First-principles data

r²SCAN gives tetragonal Y$_4$Sb$_2$PBi in P4/mmm, #123 a density of 6.075 g/cm^3, an average distance from each atom to its closest neighbor of 3.061 Å, an a-axis length of 6.121 Å, a c-axis length of 6.122 Å, an average distance between Sb and its 6 nearest neighbours of 3.061 Å and an average distance between P and its 6 nearest neighbours of 3.061 Å.
SCAN+rVV10 predicts that Pd6AgGa2 in Fmmm has a mean atomic volume of 14.7 Å^3/atom.
SCAN+rVV10 gives the point defect Pt$_\text{V}$ in A15 PdV$_3$ (1 in 24) (remark: doubtful: it includes the strain energy of another functional's geometry) an energy of substitution of -1.18 eV.
r²SCAN predicts that CaHgI2(11-20) surface in R-3m (film thickness 11.0 Å) has an ionization potential (IP) of 5.65 eV.
r²SCAN gives hexagonal SiO$_2$ in P6$_3$22, #182 a mean atomic volume of 15.8 Å^3/atom. Experimentally, SiO2 (P3221) has a volume of 12.56 Å³/atom (diffraction).
GGA-PBEsol predicts that orthorhombic Mo$_6$W$_5$Ta in Immm, #71 has an electronic density of states near the Fermi level (within about 0.4 eV) of 0.491 states/eV per atom.
r2SCAN+SOC predicts that the tetragonal Pt$_3$Rh (100) surface in I4/mmm, #139 (3.9 Å film) has a vacuum work function of 5.63 eV.
HSE gives orthorhombic Zn$_3$CdSe$_2$Te$_2$ in Amm2, #38 a calculated widest gap in the density of states around E$_F$ of 1.551 eV and a calculated HOMO-LUMO gap of 1.551 eV.
GFN1-xTB (tight binding) gives Ga substituting for Ge in GeSi12C in R3m (1 in 4) an electronic density of states near the Fermi level (within about 0.4 eV) of 0.129 states/eV per atom.
r2SCAN+rVV10 gives rhombohedral CrCsTe$_2$ in R3m, #160 a calculated widest gap in the density of states around E$_F$ of 0.691 eV and a calculated HOMO-LUMO gap of 0.691 eV.
revTPSS gives Zr6FeAl2 in P-62m an electronic density of states near the Fermi level (within about 0.4 eV) of 1.079 states/eV per atom.
GGA-PBEsol gives a neutral Ag-on-Au antisite in Pd5Au2Ag in Pbam (32-atom cell, from the pure elements) a defect formation enthalpy ΔH$_f$ of 0.13 eV.
GGA-PBEsol gives the tetragonal Mn$_5$VNb$_4$ (110) surface in P4/mmm, #123 (4.2 Å film) (remark: doubtful) an E$_{surf}$ of 2.69 J m⁻².
r²SCAN gives the hexagonal Ga$_4$YbMg (11$\bar{2}$0) surface in P$\bar{6}$m2, #187 (10.9 Å film) a vacuum work function of 4.06 eV.
HSE12 gives the tetragonal AlIn$_4$N$_5$ (100) surface in I$\bar{4}$m2, #119 (6.9 Å film) (remark: doubtful: the cells may differ in a second way, such as a distortion that only some of them made, so their differences needn't come from the stated change) an ionization potential (IP) of 5.97 eV.
GGA-PBEsol predicts that orthorhombic GeCSi$_6$ in Cmm2, #35 has an electronic density of states near the Fermi level (within about 0.4 eV) of 0.098 states/eV per atom.